DFT results

Measurements on GaP (F-43m) find a smallest direct gap of 2.78 eV (298 K, at zone centre). Within PBE0@PBE, cubic gallium phosphide is found to have a calculated smallest direct gap of 3.425 eV.
Within SCAN, InAlO3 [P63/mmc] (on the lattice of InGaO3) is found to have a calculated smallest direct gap of 2.468 eV.
Experimentally, Mg2Si (Fm-3m) has a smallest direct gap of 2.17 eV (roughly, at 77 K, by reflectivity). magnesium silicide [Fm-3m] was studied in DFT-LDA (remark: doubtful: the gap is so narrow that the bands may be crossed or inverted), where its calculated smallest direct gap equals 2.005 eV.
Within PBE+D3(BJ)+SOC, Li4SrSe2Br2 [P4/mmm] is found to have a calculated smallest direct gap of 2.607 eV.
Within GW (G0W0 from PBE), YAlBN3 [P3m1] is found to have a calculated smallest direct gap of 2.787 eV.
Within GGA-PBE, ordered Sc0.8In0.2N [Immm] (+0.8% biaxial strain parallel to (010)) is found to have a calculated smallest direct gap of 0.762 eV.
Within HSEsol, Pb5STe4 [I4/mmm] (at 1.5 GPa) is found to have a calculated smallest direct gap of 0.532 eV.
Mg4SnGeSi2O12 [P1] (+2% biaxial strain parallel to (100)) was studied in HSE, where its calculated smallest direct gap equals 4.633 eV.
TiGeO4 [Cmmm] (-2% biaxial strain parallel to (100)) was studied in B3LYP, where its calculated smallest direct gap equals 3.178 eV.
A sheet of HfSSe was studied in HSEsol, where its calculated smallest direct gap equals 1.436 eV.
Cd5HgS5Se [P3m1] was studied in HSE06@PBE, where its calculated smallest direct gap equals 1.354 eV.
Within HSE, Ga2MoO6 [P4_2/mnm] is found to have a calculated smallest direct gap of 1.956 eV.
BaSrHf2O6 [Fm-3m] was studied in DFT-LDA, where its calculated smallest direct gap equals 3.575 eV.
HfZrSnS6 [P3m1] (-1% biaxial strain in the (0001) plane) was studied in HSE06@PBE, where its calculated smallest direct gap equals 2.467 eV.
Within HSE06@PBE, Ga2AlPAs2 [I-4m2] (+3% biaxial strain parallel to (001)) is found to have a calculated smallest direct gap of 1.344 eV.
GeSi4C5 [R3m] was studied in GFN1-xTB (tight binding), where its calculated smallest direct gap equals 3.053 eV.
Within r²SCAN, InAl2As3 [Cmc2_1] is found to have a calculated smallest direct gap of 1.523 eV.
ordered Cd0.5Zn0.5S [P3m1] was studied in GGA-PBE, where its calculated smallest direct gap equals 1.307 eV.
Within PBE0@PBE, TlGaSeTe [C2] (+1.12% shear deformation between [100] and [010]) is found to have a calculated smallest direct gap of 1.613 eV.
Ga8Te3Se3S2 [Pm] (+2.25% shear strain between [100] and [010]) was studied in HSE06@PBE, where its calculated smallest direct gap equals 1.134 eV.
Within DFT-LDA, WMoSTe3 [P3m1] (-1% uniaxial strain along [1-100]) is found to have a calculated smallest direct gap of 0.677 eV.
Measurements on AlAs (F-43m) find a smallest direct gap of 2.95 eV (cubic). cubic aluminum arsenide was studied in HSE06@PBE, where its calculated smallest direct gap equals 2.795 eV.
Within r2SCAN0, ScYN2 [P4/mmm] is found to have a calculated smallest direct gap of 1.891 eV.
Within PBE0@PBE, Na2PtCl6 [Fm-3m] is found to have a calculated smallest direct gap of 3.681 eV.